Experimentally, unstrained CaF2 (fluorite, Fm-3m) has a highest zone-centre phonon of 320 cm⁻¹ (Raman spectroscopy).
Task: estimate the r2SCAN result for CaF2 (space group Fm-3m) (+1% uniaxial strain along [110]) (remark: without LO-TO splitting).
Answer: maximum zone-center phonon frequency (no LO-TO splitting) 329 cm-1

Task: estimate the MACE-MPA-0 (machine-learned potential) result for Hg5MnSe2Te4 (space group P3m1) (remark: not the ground state; without LO-TO splitting).
Answer: maximum zone-center phonon frequency (no LO-TO splitting) 175 cm-1

Q: What does HSE06 give for Bi2SnPbK2 (space group P3m1, No. 156) (remark: without LO-TO splitting)?
A: The maximum zone-center phonon frequency (no LO-TO splitting) is 150 cm-1.

Task: estimate the MACE-MPA-0 (machine-learned potential) result for HfIrPtNi (space group Pmmm) (remark: without LO-TO splitting).
Answer: maximum zone-center phonon frequency (no LO-TO splitting) 196 cm-1

Task: estimate the HSE06 result for BiLaMg2O6 (space group R-3, No. 148) (remark: without LO-TO splitting).
Answer: maximum zone-center phonon frequency (no LO-TO splitting) 658 cm-1

Q: What does r2SCAN give for Al7NP6 (space group I-4m2) (remark: without LO-TO splitting)?
A: The maximum zone-center phonon frequency (no LO-TO splitting) is 543 cm-1.

Q: What does MACE-MPA-0 (machine-learned potential) give for AlZrHf2 (space group P4/mmm, No. 123) (remark: without LO-TO splitting)?
A: The maximum zone-center phonon frequency (no LO-TO splitting) is 205 cm-1.

Measurements on Si0.75Ge0.25 (diamond-type random alloy, Fd-3m) find a highest zone-centre phonon of 502 cm⁻¹ (film, 300 K, Raman scattering).
Task: estimate the GFN1-xTB (tight binding) result for GeSi3 (space group P-3m1) (remark: without LO-TO splitting).
Answer: maximum zone-center phonon frequency (no LO-TO splitting) 449 cm-1

Q: What does PET-OMat-S (machine-learned potential) give for Zr4PdPt (space group P4/mmm) (remark: without LO-TO splitting)?
A: The maximum zone-center phonon frequency (no LO-TO splitting) is 222 cm-1.

Q: What does r2SCAN give for LuScGe2O7 (space group C2) (on the lattice of LaScGe2O7) (remark: without LO-TO splitting)?
A: The maximum zone-center phonon frequency (no LO-TO splitting) is 887 cm-1.

Task: estimate the r2SCAN+D3(BJ) result for pyrite-type GeN2 (space group Pa-3) (+0.5% biaxial strain in the (001) plane) (remark: without LO-TO splitting).
Answer: maximum zone-center phonon frequency (no LO-TO splitting) 986 cm-1

Q: What does r2SCAN give for HfCo2Si2 (space group I4/mmm, No. 139) (-2% biaxial strain in the (110) plane) (remark: without LO-TO splitting)?
A: The maximum zone-center phonon frequency (no LO-TO splitting) is 568 cm-1.

Task: estimate the PET-OMat-S (machine-learned potential) result for Ru4Sc2BCSi2 (space group Amm2, No. 38) (on the lattice of Sc2Co4BCSi2) (remark: without LO-TO splitting).
Answer: maximum zone-center phonon frequency (no LO-TO splitting) 764 cm-1

Q: What does r2SCAN give for NiIrScMg (space group F-43m, No. 216) (remark: without LO-TO splitting)?
A: The maximum zone-center phonon frequency (no LO-TO splitting) is 316 cm-1.

Task: estimate the PET-OMAD-S (machine-learned potential) result for ordered AlP0.5Sb0.5 (space group R-3m, No. 166) (remark: without LO-TO splitting).
Answer: maximum zone-center phonon frequency (no LO-TO splitting) 310 cm-1

Task: estimate the HSE06 result for InCu2W (space group P4/mmm, No. 123) (remark: without LO-TO splitting).
Answer: maximum zone-center phonon frequency (no LO-TO splitting) 208 cm-1

Q: What does r2SCAN give for ZnMg3SeTe3 (space group R3m, No. 160) (remark: without LO-TO splitting)?
A: The maximum zone-center phonon frequency (no LO-TO splitting) is 308 cm-1.

Q: What does HSE06 give for BiCu2LiS4 (space group I-42m, No. 121) (+0.75% biaxial strain in the (001) plane) (remark: without LO-TO splitting)?
A: The maximum zone-center phonon frequency (no LO-TO splitting) is 368 cm-1.

Task: estimate the r2SCAN+rVV10 result for Cu2CrS4 (space group I-42m) (remark: without LO-TO splitting).
Answer: maximum zone-center phonon frequency (no LO-TO splitting) 478 cm-1

Q: What does r2SCAN give for IrCsTe2 (space group P63/mmc, No. 194) (remark: without LO-TO splitting)?
A: The maximum zone-center phonon frequency (no LO-TO splitting) is 173 cm-1.

Task: estimate the PET-OMAD-S (machine-learned potential) result for AlRu3Ti4 (space group P4/mmm, No. 123) (remark: without LO-TO splitting).
Answer: maximum zone-center phonon frequency (no LO-TO splitting) 347 cm-1

Q: What does HSE06 give for AlGa3PAs3 (space group P3m1, No. 156) (-2% biaxial strain in the (0001) plane) (remark: without LO-TO splitting)?
A: The maximum zone-center phonon frequency (no LO-TO splitting) is 395 cm-1.

Task: estimate the SevenNet-l3i5+D3(BJ) (machine-learned potential) result for Ga2Tl2Se3Te (space group R3m, No. 160) (remark: without LO-TO splitting).
Answer: maximum zone-center phonon frequency (no LO-TO splitting) 260 cm-1

Experiment gives unstrained Mg2SiO4 (spinel, Fd-3m) a highest zone-centre phonon of 837 cm⁻¹ (powder, micro-Raman).
Task: estimate the r2SCAN+D4 result for ringwoodite (magnesium orthosilicate) (+3% biaxial strain in the (110) plane, other dimensions held) (remark: without LO-TO splitting).
Answer: maximum zone-center phonon frequency (no LO-TO splitting) 791 cm-1